{"compound": "Cs₃Mn₃GaAsF₉", "space_group": "P2", "method": "r²SCAN", "highest magnetic moment on any atom [Bohr magnetons]": 4.27, "μ_0M [T]": 0.00, "E(lowest non-FM order) − E(FM) [meV per magnetic atom]": -28}
{"compound": "HfSnF8", "space_group": "Cmmm", "method": "r²SCAN", "modulus of rigidity [GPa]": 43, "E-modulus [GPa]": 103}
{"compound": "ScAlSe₃", "space_group": "Pnma", "system": "no spin", "method": "r2SCAN+rVV10", "cell volume per atom [Å3/atom]": 24.1}
{"compound": "CsSrFe₃O₆", "space_group": "P2₁", "method": "r2SCAN+U", "calculated direct gap E_g^dir [eV]": 3.40}
{"compound": "AgZn₅C₃", "space_group": "Pmc2₁", "method": "r²SCAN", "density [g/cm^3]": 6.55, "formation energy with respect to competing phases [meV atom⁻¹]": 35, "cohesive energy [eV per atom]": 3.66, "total density of states (TDOS) at E_F [per eV per atom]": 0.15}
{"compound": "ZrOsB₂", "space_group": "Pnma", "method": "r²SCAN", "heat of formation [eV per atom]": -0.74}
{"compound": "MgGa₂O₂", "space_group": "Cm", "method": "r²SCAN", "heat of formation [eV per atom]": -1.85}
{"compound": "Hf3TiN5", "space_group": "Cm", "method": "r²SCAN", "cell volume per atom [Å3/atom]": 12.2}
{"compound": "Zr₅Os₂B₈", "space_group": "Immm", "method": "r²SCAN", "remark": "the magnetic order is undecided", "highest magnetic moment on any atom [Bohr magnetons]": 0.55, "μ_0M [T]": 0.00, "spin polarization ratio at the Fermi energy (absolute value) [%]": 0.00, "E(lowest non-FM order) − E(FM) [meV per magnetic atom]": -2}
{"compound": "Zr₂OsIrSb", "space_group": "P3m1", "method": "r²SCAN", "bulk modulus K [GPa]": 176}
{"compound": "Mn₅CP₂", "space_group": "Pnma", "method": "r2SCAN+rVV10", "highest magnetic moment on any atom [Bohr magnetons]": 3.09, "μ_0M [T]": 0.00, "spin polarization ratio at the Fermi energy (absolute value) [%]": 0.00, "E(lowest non-FM order) − E(FM) [meV per magnetic atom]": -25}
{"compound": "alpha-PbO2-type GeO2", "space_group": "Pbcn", "method": "a fit to the RPA's screening (on r2SCAN's bands)", "inverse range of the dielectric screening [Å⁻¹]": 1.53}
{"compound": "Cs₄PH₂I₃", "space_group": "Fmm2", "method": "r²SCAN", "modulus of rigidity [GPa]": 7, "E-modulus [GPa]": 18}
{"compound": "CoSnO₃", "space_group": "R3c", "method": "r2SCAN+U", "magnetization M [Bohr magnetons per atom]": 0.00}
{"compound": "NbMnSi", "space_group": "F4̄3m", "method": "the learned potential PET-OMATPES, at its own relaxed structure and not DFT's", "V_0 (MLIP-relaxed structure) [Å3/atom]": 16.35, "formation energy from a machine learning potential at its own optimized geometries [eV per atom]": -0.082, "ML-potential decomposition energy (negative if stable, all structures relaxed with the same potential) [meV atom⁻¹]": 541, "measured": "NbMnSi (P-62m): volume 14.07 Å³/atom (diffraction)"}
{"compound": "Co2PdZn2", "space_group": "P4/nmm", "method": "r2SCAN+DMFT at 600 K with a fixed double counting, paramagnetic", "charge gap of the paramagnetic DMFT solution [eV]": 0.0, "largest DMFT instantaneous local moment m_inst along the spin quantisation axis [Bohr magnetons]": 1.65, "maximum persistent local moment μ_loc (one Cartesian component, paramagnetic DMFT) [Bohr magnetons]": 1.02}